Crystal & Symmetry & Case & Theory & Remark & Result & measured \\
\hline
InGa2As3 & C222 & - & DFT-PBEsol & - & ΔE_f -0.3 eV per atom & - \\
AgInV2O6 & P4/mmm & at 16 GPa & DFT-PBEsol & - & volume change -6.448 % & - \\
KBa4Sb3O & I4/mcm & [001] axis strained by +2%, remaining dimensions unchanged & DFT-PBE & - & strain-induced change in total energy 2.106 meV per atom; σ_uniaxial (tensile > 0) 0.929 GPa & - \\
Sb2Te3 & R-3m & +3% biaxial strain in the (0001) plane, other dimensions held & PET-MAD-S 1.6+D3(BJ) (machine-learned potential) & without LO-TO splitting & maximum zone-center phonon frequency (no LO-TO splitting) 169 1/cm & unstrained Sb2Te3 (rhombohedral layered tetradymite type, R-3m): highest zone-centre phonon = 165.3 cm⁻¹ (single crystal, 300 K, Raman spectroscopy) \\
VPd3 & I4/mmm & - & DFT-PBEsol & - & DOS near E_F (about ±0.2 eV) 0.990 states/eV per atom; spin polarisation in the vicinity of the Fermi level 66.86 %; highest spin magnetic moment among all atomic sites 0.971 μB & - \\
SrHF & F-43m & -1.5% biaxial strain in the (001) plane & DFT-PBEsol & - & calculated E_gap 4.3 eV & - \\
Zr2N2O & I4/mmm & - & MACE-MPA-0 (machine-learned potential) & - & B_0 131 GPa & - \\
Zr3O & P6322 & biaxial ε_∥ = +1.5%, (10-10) plane & DFT-PBEsol & - & strain-induced change in total energy 5.037 meV per atom; mean in-plane normal stress in the tension-positive convention 3.252 GPa & - \\